Ba<sub>2</sub>SrZr<sub>2</sub>SnO<sub>9</sub> (P3m1, no. 156), (0001) biaxial strain, ε = -2% by PBE0@PBE => computed band gap E<sub>g</sub> 6.4 eV
Mn<sub>2</sub>GaB (Pmn2<sub>1</sub>, no. 31) by LDA => computed band gap E<sub>g</sub> 0.0 eV
MoSiC2 (R3m), +1.2% biaxial strain in the (10-10) plane by PBE => computed band gap E<sub>g</sub> 0.0 eV
NaInO2 (R-3m), at 4.5 GPa by WC => computed band gap E<sub>g</sub> 2.0 eV [experiment: NaInO2 (R-3m) at ambient pressure: band gap 3.9 eV (powder)]
MgCo<sub>6</sub>Si<sub>4</sub>Ge<sub>2</sub> (P3m1, no. 156), (0001) biaxial strain, ε = +1% by optB86b-vdW => computed band gap E<sub>g</sub> 0.0 eV
Hf<sub>5</sub>CN<sub>4</sub> (R-3m, no. 166), ε = +2% along [0001], all other strain components zero by PBEsol => computed band gap E<sub>g</sub> 0.0 eV
GaAl<sub>3</sub>P<sub>2</sub>As<sub>2</sub> (Pmm2, no. 25) by GW (G0W0 from PBE) => computed band gap E<sub>g</sub> 1.9 eV
Al<sub>2</sub>GaN<sub>3</sub> (P3m1, no. 156) by r2SCAN => computed band gap E<sub>g</sub> 3.7 eV [experiment: Al2GaN3 (alloy, P63mc): band gap 4.87 eV (film, optical transmittance and reflectance)]
AuIn<sub>3</sub>PAs<sub>3</sub> (Amm2, no. 38) by vdW-DF-cx => computed band gap E<sub>g</sub> 0.0 eV
BaSrZr<sub>2</sub>O<sub>6</sub> (Cmmm, no. 65) by PBE0 => computed band gap E<sub>g</sub> 5.4 eV
4H-ZnS by HSE06@PBE => computed band gap E<sub>g</sub> 3.2 eV [experiment: band gap 3.85 eV (4H)]
Al<sub>3</sub>GaAs<sub>4</sub> (P-43m, no. 215) by LDA (VWN) => computed band gap E<sub>g</sub> 0.9 eV [experiment: Ga0.25Al0.75As (alloy, F-43m): band gap 2.0 eV (300 K, indirect, Schottky barrier photoresponse)]
Mo9PtNiCu (P4mm), +2.4% biaxial strain in the (001) plane, other dimensions held by PBE => computed band gap E<sub>g</sub> 0.0 eV
HfZrN2 (C2/m), -3% uniaxial strain along [001] by BLYP => computed band gap E<sub>g</sub> 0.0 eV
TaNb<sub>2</sub>N<sub>3</sub> (P-6m2, no. 187), (0001) biaxial strain, ε = +1.5% by r2SCAN => computed band gap E<sub>g</sub> 0.0 eV
OsGa<sub>3</sub> (P4<sub>2</sub>/mnm, no. 136) by r²SCANh => computed band gap E<sub>g</sub> 1.4 eV
Ga<sub>2</sub>Al<sub>2</sub>AsSb<sub>3</sub> (R3m, no. 160) by B3LYP => computed band gap E<sub>g</sub> 1.3 eV
Cd<sub>2</sub>SSe (Cm, no. 8), Cm ordering, 50% unlike pairs by GLLB-SC => computed band gap E<sub>g</sub> 1.7 eV
GaAl5P3As3 (P3m1), at 2 GPa by r²SCANh => computed band gap E<sub>g</sub> 2.1 eV
Fe<sub>4</sub>CoPt<sub>2</sub>Ni (Cm, no. 8), -2.25% biaxial strain in (001), no Poisson relaxation by optB88-vdW => computed band gap E<sub>g</sub> 0.0 eV
antiperovskite Ca<sub>3</sub>SnO by HSE06 => computed band gap E<sub>g</sub> 0.5 eV
LiAlSn<sub>2</sub>As<sub>4</sub> (I-4, no. 82), external pressure of 3 GPa by PBE0@PBE => computed band gap E<sub>g</sub> 1.9 eV
Al4 Ga1 In1 N6 (Cm) by HSE06@PBE => computed band gap E<sub>g</sub> 3.7 eV
NaH<sub>2</sub>As<sub>3</sub>O<sub>9</sub> (P-1, no. 2), (001) biaxial strain, ε = -1% by LDA => computed band gap E<sub>g</sub> 2.7 eV